Calculated properties

crystal, space group, system, observed, theory, remark, result
NbFeSb half-Heusler, -, -1% equibiaxial strain in (001), -, PET-MAD-S 1.6 (machine-learned potential), -, strain energy 4.015 meV/atom; mean in-plane stress (negative in compression) -3.720 GPa
CoPt3O6, Cmmm, at 8 GPa, -, r2SCANh, not the ground state, cell volume per atom 10.7 A^3/atom
BaCd3Sn2O8, Pm, -, -, r2SCAN+D3(BJ), -, CBM effective mass 0.24 m0
Na2MoBr6, R-3, "-4.5% strain along the [11-20] axis, no transverse cell relaxation", -, PBEsol+DMFT, -, largest local d moment surviving at long times in the paramagnet 1.906 μ_B; largest unscreened (instantaneous) d-shell local moment 2.353 μ_B; ratio of the quasiparticle effective mass to the band mass 3.247
H2Cl3, Fdd2, -, -, rVV10, -, density of electronic states g(E) within roughly 0.2 eV on either side of the Fermi level 0.529 states/eV per atom
NbRuB, P-62m, -, -, MACE-MPA-0 (machine-learned potential), -, formation enthalpy -0.51 eV per atom
Al6GaSb3As4, R3m, -, -, GAM, -, calculated band gap 0.00 eV
Zr4Pt3NiGe4, R3m, -, -, DFT (PBEsol), -, CBM effective mass 1.25 m0
monoclinic Cu2GeS3, Cc, -1.5% equibiaxial strain in (001), -, r2SCAN meta-GGA, without LO-TO splitting, highest optical phonon frequency at Γ 411 cm^-1
SrCu2Ga, C2/m, -, SrCu2Ga (R-3m): volume = 20.96 Å³/atom (diffraction), mBEEF, -, cell volume per atom 21.0 A^3/atom
RhPt2Mg3, P4/mmm, -, -, MACE-MPA-0 (machine-learned potential), without LO-TO splitting, highest optical phonon frequency at Γ 301 cm^-1
ordered Cs0.5K0.5MgSb0.25P0.75, I4mm, -, -, HSE06 hybrid DFT, -, formation enthalpy -0.68 eV per atom
NaBaSrO6I, R3, -, -, r2SCAN meta-GGA, -, static dielectric constant 7.9
TaMoW2, Fm-3m, on the lattice of TaNbW2, -, r2SCAN meta-GGA, -, electron-phonon resistivity at 300 K 5.7 micro-ohm cm
PtO2, P63mc, +1% equibiaxial strain in (0001), -, r2SCAN+D3(BJ), -, strain energy 3.178 meV/atom; mean in-plane stress (negative in compression) 4.475 GPa
Ni3B, R-3c, -, "Ni3B (Pnma): band gap = 0 eV (a metal, no gap)", DFT (PBEsol), -, calculated band gap 0.00 eV
Y6BiO12, R-3, -1.5% equibiaxial strain in (11-20), -, HSE06 hybrid DFT, -, calculated band gap 0.00 eV
LaScO3, P-6m2, -, -, DFT (PBEsol), -, bulk elastic modulus 116 GPa
Ga2AlN2P, Imm2, +0.5% equibiaxial strain in (100), -, r2SCAN meta-GGA, -, lowest optical phonon frequency at Γ (imaginary shown as negative) 157.2 cm^-1
FeCoNiZnN, Pmmm, -, -, RPA@PBEsol, doubtful: it includes the strain energy of another functional's geometry, Fe2NiZnN–Co2NiZnN mixing energy (P4/mmm endmembers as reference) 5.881 meV/atom
Mg3Hg3S4Se2, P3m1, -, -, r2SCAN meta-GGA, -, ρ 5.222 g/cm^3; average nearest-neighbor distance 2.526 Å; a 4.167 Å; cell length c 20.32 Å; average nearest-neighbor distance at the 4-coordinate Mg site 2.498 Å
ordered Sn0.375Si0.625, Cm, -, -, LAK, -, cell volume per atom 26.1 A^3/atom
montroydite (HgO), -, -, -, HSE12, -, calculated smallest direct gap 3.459 eV
Ga2SeTeS, Cc, -, -, r2SCAN meta-GGA, -, static dielectric constant 10.6